At the optB88-vdW level, tetragonal LiAlSe2 in I-42d shows a theoretical band gap Eg of 3.0 eV. Experiment gives LiAlSe2 (Pna21) a band gap of 3.6 eV (powder, optical band gap).